1. Co<sub>5</sub>Sr<sub>2</sub>RbGe<sub>5</sub> [P4/nmm, tetragonal]: r²SCAN+rVV10 average volume per atom 20 Å³/atom
2. Sr5PtSe4 [R-3m]: r²SCANh average volume per atom 30 Å³/atom
3. Ga<sub>6</sub>Pd<sub>7</sub>Na<sub>4</sub> [Im-3m, cubic]: r²SCAN average volume per atom 17 Å³/atom
4. Pt<sub>2</sub>Y<sub>3</sub>Ge<sub>3</sub> [Cmcm, orthorhombic]: r²SCAN average volume per atom 20 Å³/atom
5. dimorphite (As<sub>4</sub>S<sub>3</sub>): r²SCAN average volume per atom 29 Å³/atom; vs experiment: volume 26.28 Å³/atom (diffraction)
6. AlMg<sub>3</sub>CuTe<sub>5</sub> [P1, triclinic]: r²SCAN+rVV10 average volume per atom 31 Å³/atom
7. Y<sub>3</sub>BiC<sub>6</sub>N<sub>12</sub> [R3, rhombohedral]: r²SCAN average volume per atom 17 Å³/atom
8. AgPS<sub>3</sub> [P4<sub>2</sub>/mnm, tetragonal]: r²SCAN+rVV10 average volume per atom 23 Å³/atom; vs experiment: AgPS3 (C2/m): volume 21.13 Å³/atom (diffraction)
9. TlBi3In7SbS18 [Pm]: HSE06+D3 average volume per atom 23 Å³/atom
10. Cu5HgV2O12 [Pnn2]: r²SCAN average volume per atom 10 Å³/atom
11. ZnCdCuTe<sub>3</sub> [P-3m1, trigonal]: r²SCAN+rVV10 average volume per atom 28 Å³/atom
12. Ta<sub>5</sub>Ge<sub>4</sub> [I4/m, tetragonal]: r²SCAN average volume per atom 19 Å³/atom
13. Si<sub>6</sub>P<sub>2</sub>S<sub>9</sub> [C2, monoclinic]: HSE average volume per atom 21 Å³/atom
14. AcSCl [F-43m, cubic]: r²SCAN average volume per atom 29 Å³/atom
15. PdY<sub>2</sub> [I4/mmm, tetragonal], without spin polarization: r²SCAN average volume per atom 26 Å³/atom
16. Ba4Bi3 [I-43d]: r²SCAN+rVV10 average volume per atom 42 Å³/atom; vs experiment: volume 41.94 Å³/atom (diffraction)
17. Mg2RuH6 [Fm-3m]: r²SCAN+rVV10 average volume per atom 8 Å³/atom
18. ZnBe<sub>31</sub>C<sub>16</sub> [I-43m, cubic]: r²SCAN average volume per atom 7 Å³/atom
19. BaThRu2Si2 [Pmma]: r²SCAN average volume per atom 23 Å³/atom
20. GdMg15PSe15 [I4mm]: r²SCAN average volume per atom 21 Å³/atom
21. OsReSc<sub>4</sub>BaSb [Cmcm, orthorhombic]: r²SCAN+rVV10 average volume per atom 24 Å³/atom
22. La<sub>5</sub>Ge<sub>2</sub>As<sub>2</sub> [P-3m1, trigonal]: r²SCAN+D4 average volume per atom 33 Å³/atom
23. In<sub>2</sub>Sc<sub>7</sub>N<sub>7</sub> [I4/mmm, tetragonal]: GGA-PBEsol average volume per atom 13 Å³/atom
24. AlAuPt<sub>2</sub> [I4/mcm, tetragonal]: r²SCAN average volume per atom 15 Å³/atom